Computed values

| formula | symmetry | system | measured | method | remark | result |
|---|---|---|---|---|---|---|
| SnHg$_7$ | #225 | - | - | r2SCAN meta-GGA | - | volume 25.6 Å³/atom |
| ScHfZnSn | P4mm | - | - | PET-OMat-S (machine-learned potential) | - | lowest optical phonon at the zone centre (negative if imaginary) 75.26 cm⁻¹ |
| Ga$_6$NP$_2$As$_3$ | #156 | - | - | GFN1-xTB (tight binding) | - | lowest optical phonon at the zone centre (negative if imaginary) 35.38 cm⁻¹ |
| Zn$_3$S$_2$Se | #156 | - | - | DFT (PBEsol) | - | volume 20.3 Å³/atom |
| CsVS2 | C2/c | - | - | r2SCAN meta-GGA | - | mean distance from the S site to its 2 nearest neighbours 2.288 Å |
| Mg$_3$BaS$_4$ | #194 | - | - | BEEF-vdW | - | volume 21.1 Å³/atom |
| MgNaRbO$_2$ | #15 | - | - | MACE-MPA-0 (machine-learned potential) | - | volume 16.5 Å³/atom |
| Nb$_2$CaBaB$_8$ | #71 | - | - | r2SCAN meta-GGA | - | density of states within about 0.4 eV of the Fermi level 0.264 states/eV per atom |
| GaAl2P3 | Imm2 | at 2 GPa | - | HSE06 hybrid DFT | - | computed smallest direct gap 2.599 eV |
| Al$_4$CuAg | #156 | - | - | EAM (force field) | - | lowest optical phonon at the zone centre (negative if imaginary) 55.97 cm⁻¹ |
| ordered chalcopyrite SnZnP$_2$ | - | +0.8% axial strain in the [001] direction | - | DFT (PBEsol) | - | energy relative to the unstrained cell 0.332 meV/atom; uniaxial stress, positive in tension 0.601 GPa |
| ordered Ge$_{0.125}$Si$_{0.875}$ | #121 | biaxial ε$_∥$ = +1%, (001) plane | - | DFT (PBEsol) | - | energy relative to the unstrained cell 2.045 meV/atom; mean in-plane stress, positive in tension 1.595 GPa |
| Ag$_4$Au$_4$Ca$_2$SrBa | #12 | - | - | PET-OMat-S (machine-learned potential) | - | volume 25.8 Å³/atom |
| BaCdS2 | R-3m | - | - | DFT (PBEsol) | - | static dielectric constant 6.7 |
| Y$_3$SiC | #221 | - | - | AM05 | - | volume 21.4 Å³/atom |
| P2SSe2 | R-3m | - | - | optB86b-vdW | - | volume 19.9 Å³/atom |
| MgCdSSe | P3m1 | +2% biaxial strain in the (0001) plane | - | GW (G0W0@r2SCAN) | - | computed band gap 2.58 eV |
| SnTa$_2$ | #194 | lattice parameters set to Ta$_2$Al values | - | DFT (PBEsol) | - | mean distance to the nearest neighbour 2.684 Å; mean distance from the Sn site to its 11 nearest neighbours 2.854 Å |
| TiNb2Al9 | Fmmm | at 5 GPa | - | r2SCAN meta-GGA | - | lowest optical phonon at the zone centre (negative if imaginary) 136.4 cm⁻¹ |
| SiC | #44 | under 15 GPa | SiC (51-layer polytype, R3m) at ambient pressure: volume = 10.34 Å³/atom (diffraction) | HSE06 hybrid DFT | - | volume 10.1 Å³/atom |
| RuZn$_3$ | #194 | - | - | HSE06 hybrid DFT | - | computed band gap 0.00 eV |
| IrCuAl$_4$ | #97 | - | - | DFT-LDA | - | volume 14.7 Å³/atom |
| Sc3SnO | Pm-3m | - | - | vdW-DF3-opt2 | - | volume 17.2 Å³/atom |
| TiW$_2$HfSi$_4$ | #6 | - | - | r2SCAN meta-GGA | - | lattice constant a 4.878 Å; lattice constant b 4.015 Å; lattice constant c 6.132 Å; density 9.766 g/cm³; mean distance to the nearest neighbour 2.540 Å; β of the conventional cell 90.81 ° |
| NaAlSe2 | C2 | - | - | HSE06 hybrid DFT | - | computed band gap 3.67 eV |
| AgCNS | #160 | - | - | DD-RSH-CAM | - | computed smallest direct gap 5.210 eV |
| In$_2$MgGeN$_4$ | #6 | - | - | DFT (PBEsol) | doubtful | hole mass (harmonic mean over directions) 0.196 m_e |
| YAgSe2 | P2/m | on the lattice of YAgS2 | - | r2SCAN meta-GGA | without LO-TO splitting | highest zone-center phonon 251 cm-1 |
| InHgCuTe$_3$ | #8 | - | - | DFT (PBEsol) | - | volume 31.1 Å³/atom |
| Cu2Co2PtNi | P4/mmm | +1% biaxial strain in the (001) plane | - | OFR2 | - | magnetic moment 0.70 μB/atom |
| GeTe$_2$ | #164 | - | - | SCAN+rVV10 | doubtful | mean Fermi velocity 11.05 10⁵ m/s |
| GaCdZr$_4$ | #97 | uniaxially strained by +2% along [110], zero transverse strain | - | HSEsol+SOC | - | density of states within about 0.2 eV of the Fermi level 0.581 states/eV per atom; energy relative to the unstrained cell 4.809 meV/atom; uniaxial stress, positive in tension 3.582 GPa |